Computed values

rhombohedral Ga₇Te₁₀ (#155) / r2SCAN+rVV10 / volume per atom: 31.4 Å³/atom; vs measured: volume 31.10 Å³/atom (diffraction)
rhombohedral diantimony triselenide, start: HSE06 / G0W0 from HSE06 with spin-orbit coupling / energy margin of the topological classification (G0W0): 0.07 eV / signed inversion gap at the G0W0 level (negative when bands are inverted): 0.07 eV